According to r2SCAN, for the best-conducting or the mean polarisation, Na6Pd2As (space group P-62m) has an E_pl of the lowest plasmon mode (best-conducting or average polarization) of 5.66 eV. According to DFT-r2SCAN, PtMg2H2 (space group I4/mmm) has a net magnetization of 0.00 μB per atom. At the DFT-r2SCAN level, CuLi2SiP (space group Amm2) shows a density ρ of 2.88 g cm⁻³, a decomposition energy (negative if stable) of 268 meV/atom, an E_coh per atom of 3.26 eV atom⁻¹ and a D(E_F) of 0.21 per eV per atom. According to DFT-r2SCAN, Rh2ThGe2 (space group P4/nmm) has a density ρ of 10.64 g cm⁻³, a decomposition energy (negative if stable) of -39 meV/atom, an E_coh per atom of 5.86 eV atom⁻¹ and a D(E_F) of 0.59 per eV per atom. According to DFT-r2SCAN, UZr2C3 (space group Immm) has a calculated band gap E_g of 0.00 eV. At the HSE06+D3 level, tetragonal AgI (space group P4/nmm) shows a calculated min. direct gap of 2.27 eV, a density ρ of 6.65 g cm⁻³ and a decomposition energy (negative if stable) of 13 meV/atom. As measured, AgI (phase not stated) has a density of 5.71 g/cm³ (298 K). As measured, AgI (wurtzite, P63mc) has a band gap of 2.8 eV (300 K). At the DFT-r2SCAN level, PdMgLiGe (space group F-43m) shows a calculated band gap E_g of 0.00 eV. At the r2SCAN+rVV10 level, ZnBeSi2O6 (space group R-3) shows an average volume per atom of 13.1 A^3/atom. At the r2SCAN+rVV10 level, Hf5CSb3 (space group P6_3/mcm) shows an average volume per atom of 19.0 A^3/atom. At the DFT-r2SCAN level, Li2MgTiO4 (space group I-4m2) shows an average volume per atom of 8.9 A^3/atom. According to r2SCAN+rVV10, AlInSe2 (space group R3m) has an E_f of -0.72 eV atom⁻¹. According to DFT-r2SCAN, Sn2Li (space group P4/mmm) has an α_sol (flat surface) of 9 %, a plasmonic quality factor −ε_1/ε_2 at 250 nm of 0.40, a R at 250 nm of 46 % and a light transmittance τ_v of a layer of thickness 10 nm under daylight illumination of 26 %. At the vdW-DF3-opt2 level, K3As (space group P6_3/mmc) shows an E_f of -0.39 eV atom⁻¹. As measured, it has a formation enthalpy of -186.2 kJ/mol (298 K). According to PBEsol, at 300 K with vibrations, RhOsNdB2 (space group Fdd2) has an atomic volume at 300 K with phonon contributions (PBEsol) of 14.79 A^3/atom. According to DFT-HSE06, SnBaLi2Se4 (space group I-42m) has a calculated min. direct gap of 2.61 eV. Measurements on it find a band gap of 2.18 eV (powder). At the DFT-HSE06 level, Be2PtSe3 (space group P-4m2) shows a calculated min. direct gap of 2.08 eV. At the DFT-HSE06 level, VZn2BiO6 (space group P-1) shows a calculated min. direct gap of 4.08 eV. When VZn2BiO6 (P-1) is measured, the band gap is 2.4 eV (powder, diffuse reflectance). According to Boltzmann equation in PET-MAD, on a structure that the potential relaxed and DFT didn't, SrAs (space group P-62m) (temperature: 300, grain: 50) has a mean lattice thermal conductivity κ_L at 300 K (BTE, machine learning potential) of 3.43 W/(m K), a highest principal lattice thermal conductivity at 300 K from the Peierls–Boltzmann equation with a machine-learned force field of 3.56 W/(m K), a lowest directional lattice thermal conductivity at 300 K from the Boltzmann transport equation with a machine-learning interatomic potential of 3.36 W/(m K), a ratio of maximum to minimum directional lattice thermal conductivity at 300 K from the Boltzmann transport equation with a machine learning interatomic potential of 1.06, an average isotopically pure lattice thermal conductivity at 300 K (BTE, machine-learning potential) of 3.44 W/(m K) and an average phonon linewidth-to-frequency ratio at 300 K from the Boltzmann transport equation with a machine-learned interatomic potential of 1.3 %. At the r2SCAN+rVV10 level, KI3Cl2 (space group P2/c) shows a density ρ of 3.86 g cm⁻³ and an E_coh per atom of 2.16 eV atom⁻¹. According to DFT-PBEsol, Sn2AsSe (space group P4/mmm) has a net magnetization of 0.00 μB per atom. At the Boltzmann equation in PET-OMat, on a structure that the potential relaxed and DFT didn't level, BaSrGe2O6 (space group C2/c) (temperature: 300) shows a relative weight of the Wigner coherence term in κ_lat at 300 K (BTE with an ML interatomic potential) of 25 %, a relative contribution of four-phonon processes to the scattering of heat-carrying modes at 300 K, from the Boltzmann transport equation with a machine-learned potential of 10 % and a thermal-conductivity-weighted median phonon mean free path at 300 K from the BTE with a machine-learning interatomic potential of 4.2 nm. According to r2SCAN+D4, HgICl (space group Pmm2) has a calculated band gap E_g of 1.28 eV. At the PBEsol with the coupling to phonons level, HfSiTe (space group P4/nmm) shows an electronic specific heat coefficient γ of 1.61 mJ/(mol K²). At the r2SCAN, for the best-conducting or the mean polarisation level, Ni2Zr3Sc (space group Fmm2) shows an E_pl of the lowest plasmon mode (best-conducting or average polarization) of 16.00 eV.